First-principles data

monoclinic AlInSTe in Pm
functional: PBEsol
remark: without LO-TO splitting
ω_max(Γ): 415 cm^-1

orthorhombic In2Rh4NbTa3 in Amm2, +1.6% biaxial strain in the (010) plane, other dimensions held
functional: PET-OMAD-S (machine-learned potential)
remark: without LO-TO splitting
ω_max(Γ): 217 cm^-1

In3AlAs2Sb2 in P3m1
functional: PBEsol
remark: without LO-TO splitting
ω_max(Γ): 327 cm^-1

YZrSnC in P-3m1
functional: HSEsol
remark: without LO-TO splitting
ω_max(Γ): 535 cm^-1

chalcopyrite copper aluminum ditelluride
functional: PBEsol
remark: without LO-TO splitting
ω_max(Γ): 315 cm^-1

trigonal Au2LaSrP2 in P-3m1
functional: vdW-DF-cx
remark: without LO-TO splitting
ω_max(Γ): 264 cm^-1

rhombohedral ReZnO3 in R-3
functional: HSE06
remark: without LO-TO splitting
ω_max(Γ): 798 cm^-1

stannite-type CdCu2GeTe4, +1.6% uniaxial strain along [001], other dimensions held
functional: PET-OMat-S+D3(BJ) (machine-learned potential)
remark: without LO-TO splitting
ω_max(Γ): 222 cm^-1

monoclinic FeCaBa in P2_1/m
functional: r2SCAN
remark: without LO-TO splitting
ω_max(Γ): 204 cm^-1

CoSnO2 in P63/mmc
functional: PBEsol
remark: without LO-TO splitting
ω_max(Γ): 557 cm^-1

rhombohedral WV4 in R-3m
functional: PET-OMat-S (machine-learned potential)
remark: without LO-TO splitting
ω_max(Γ): 242 cm^-1

rhombohedral ThOHBr in R-3m, on the lattice of ThOHCl
functional: SevenNet-0+D3(BJ) (machine-learned potential)
remark: without LO-TO splitting
ω_max(Γ): 1372 cm^-1

tetragonal CdHg4Te5 in I-4m2
functional: PBEsol
remark: without LO-TO splitting
ω_max(Γ): 146 cm^-1
measured: Hg0.8Cd0.2Te (alloy, F-43m): highest zone-centre phonon = 151.5 cm⁻¹ (film, 300 K, far-infrared reflectivity)

monoclinic InAgAu4 in C2/m, +1.6% uniaxial strain along [001]
functional: PBEsol
remark: without LO-TO splitting
ω_max(Γ): 157 cm^-1

AgCaAsO4 in I-4
functional: PBEsol
remark: without LO-TO splitting
ω_max(Γ): 797 cm^-1

trigonal Ti2ZrS3Se3 in P3m1
functional: r2SCAN+D3(BJ)
remark: without LO-TO splitting
ω_max(Γ): 354 cm^-1